{"compound": "monoclinic CuBO2", "space_group": "No. 14", "method": "GGA-PBEsol", "computed band gap [eV]": 1.6}
{"compound": "rhombohedral bismuth iron oxide (BiFeO3)", "space_group": "No. 161", "system": "on the lattice of BiNiO3", "method": "GGA-PBE", "magnetic moment [μB/atom]": 0.7, "experiment": "BiFeO3 (perovskite): saturation moment per atom = 0.01 μB (in a saturating field, 5 K, weak ferromagnetism of canted antiferromagnet, epitaxial film, SQUID magnetometry)"}
{"compound": "orthorhombic AgAuO", "space_group": "No. 67", "system": "+0.8% uniaxial strain along [100]", "method": "PBE0@PBE", "computed band gap [eV]": 2.3}
{"compound": "SnPbSSe", "system": "2D sheet", "method": "LDA", "remark": "doubtful", "electron affinity [eV]": 3.7}
{"compound": "CuPt-type InGaP2", "system": "at 1.5 GPa", "method": "RPBE", "volume [Å³/atom]": 24}
{"compound": "La2O2Te", "space_group": "I4/mmm", "method": "MACE-MPA-0 (machine-learned potential)", "volume [Å³/atom]": 22, "experiment": "volume = 22.13 Å³/atom (diffraction)"}
{"compound": "orthorhombic Hf2TiRuN4", "space_group": "No. 47", "method": "LDA", "density of states within about 0.2 eV of the Fermi level [states/eV per atom]": 0.483}
{"compound": "monoclinic Na2H2SbCl", "space_group": "No. 6", "system": "at 2 GPa", "method": "GGA-PBE", "remark": "doubtful", "hole mass (harmonic mean over directions) [m_e]": 0.760}
{"compound": "monoclinic CoRu3GeSi3", "space_group": "No. 6", "system": "on the lattice of CoPt3GeSi3", "method": "LDA", "density of states within about 0.2 eV of the Fermi level [states/eV per atom]": 0.900}
{"compound": "ZrTiTe4", "system": "2D sheet, -1.2% biaxial strain in its plane", "method": "GGA-PBEsol", "remark": "doubtful", "lowest optical phonon at the zone centre (negative if imaginary) [cm⁻¹]": -25.43}
{"compound": "Sr", "space_group": "Im-3m", "method": "GGA-PBEsol", "density [g/cm³]": 2.848, "mean distance to the nearest neighbour [Å]": 4.049, "lattice constant a [Å]": 4.675, "mean distance from the Sr site to its 8 nearest neighbours [Å]": 4.049, "experiment": "density = 2.52 g/cm³ (γ, bcc, high-temperature phase, actual measurement temperature unclear), a = 4.85 Å (γ, bcc, high-temperature phase, stable above 813 K)"}
{"compound": "TiMn2B6", "space_group": "R-3m", "method": "SevenNet-l3i5 (machine-learned potential)", "formation energy [eV/atom]": -0.6}
{"compound": "cubic CoCu2", "space_group": "No. 225", "method": "PET-OMat-S (machine-learned potential)", "formation energy [eV/atom]": 0.7}
{"compound": "SiGe", "space_group": "Pmm2", "method": "GFN1-xTB (tight binding)", "remark": "without LO-TO splitting", "highest zone-center phonon [cm-1]": 426, "experiment": "Si0.5Ge0.5 (diamond-type random alloy, Fd-3m): highest zone-centre phonon = 490 cm⁻¹ (film, 300 K, Raman scattering)"}
{"compound": "rhombohedral Pb2Si3C3Sn2", "space_group": "No. 160", "method": "GGA-PBEsol", "volume [Å³/atom]": 18}
{"compound": "Hf2ZrS2Se4", "system": "sheet, +1.5% uniaxial strain in its plane, at right angles to a shortest lattice vector", "method": "LDA", "remark": "doubtful", "electron effective mass [m_e]": 0.41}
{"compound": "hexagonal Hf3Al3C5", "space_group": "No. 194", "system": "-1% biaxial strain in the (0001) plane", "method": "PET-OMAD-S (machine-learned potential)", "energy relative to the unstrained cell [meV/atom]": 3.540, "mean in-plane stress, positive in tension [GPa]": -4.880}
{"compound": "cubic NaBaHfBiO6", "space_group": "No. 216", "system": "-0.75% uniaxial strain along [110]", "method": "GGA-PBE", "volume [Å³/atom]": 15}
{"compound": "WSeTe", "system": "2D sheet, +2% uniaxial strain in its plane, at right angles to a shortest lattice vector, other dimensions held", "method": "GGA-PBEsol", "electron effective mass [m_e]": 0.31}
{"compound": "BiSb5Te9", "system": "2D sheet, +2% uniaxial strain in its plane, at right angles to a shortest lattice vector, other dimensions held", "method": "GGA-PBE", "hole mass (harmonic mean over directions) [m_e]": 0.855, "energy relative to the unstrained cell [meV/atom]": 2.286, "uniaxial stress, positive in tension [N/m]": 1.116}
{"compound": "orthorhombic manganic oxide (Mn2O3)", "space_group": "No. 63", "method": "PW91", "density of states within about 0.4 eV of the Fermi level [states/eV per atom]": 0.595, "spin polarisation near the Fermi level [%]": 0.83, "largest spin moment on one atom [μB]": 3.575, "experiment": "Mn2O3 (Pbca): ordered moment = 4.2 μB (for Mn, 2 K, neutron powder diffraction)"}
{"compound": "cubic La3AlB", "space_group": "No. 221", "method": "GGA-PBE", "bulk modulus [GPa]": 45}
{"compound": "rhombohedral InAlO3", "space_group": "No. 161", "method": "MACE-MPA-0 (machine-learned potential)", "remark": "without LO-TO splitting", "highest zone-center phonon [cm-1]": 650}
{"compound": "orthorhombic SrCa3Zn2N4", "space_group": "No. 38", "method": "LDA", "remark": "doubtful", "hole mass (harmonic mean over directions) [m_e]": 0.760}
{"compound": "CdAs2", "space_group": "I4122", "method": "PET-MAD-S 1.6 (machine-learned potential)", "formation energy [eV/atom]": -0.1, "experiment": "formation enthalpy = -17.5 kJ/mol, or -0.0605 eV/atom (tetragonal, 298 K)"}
{"compound": "Zr2N2S", "space_group": "P63/mmc", "system": "at 3 GPa", "method": "GGA-PBEsol", "computed smallest direct gap [eV]": 1.584}
{"compound": "trigonal CdHg2SeTe2", "space_group": "No. 156", "method": "GGA-PBE", "elastic constant C44 [GPa]": 11.51, "Poisson's ratio (Hill average)": 0.341, "longitudinal speed of sound in a polycrystal [km/s]": 2.826, "transverse speed of sound in a polycrystal [km/s]": 1.388, "elastic Debye temperature [K]": 142.6}
{"compound": "MgZnSn2O6", "space_group": "R3", "system": "-1.5% biaxial strain in the (0001) plane", "method": "r2SCAN+D3(BJ)", "electron effective mass [m_e]": 0.27}
{"compound": "Cd4Zn3Te7", "space_group": "Imm2", "method": "TPSS", "volume [Å³/atom]": 33}
{"compound": "trigonal Bi2SbSe3", "space_group": "No. 156", "system": "+2% biaxial strain in the (0001) plane", "method": "PBE+D3(BJ)", "volume [Å³/atom]": 29}
{"compound": "orthorhombic CaCu3Zn2", "space_group": "No. 65", "system": "-2% biaxial strain in the (010) plane", "method": "PET-MAD-S 1.6 (machine-learned potential)", "volume [Å³/atom]": 15}
{"compound": "orthorhombic TiNiGeV", "space_group": "No. 31", "method": "MS2", "density of states within about 0.2 eV of the Fermi level [states/eV per atom]": 0.910}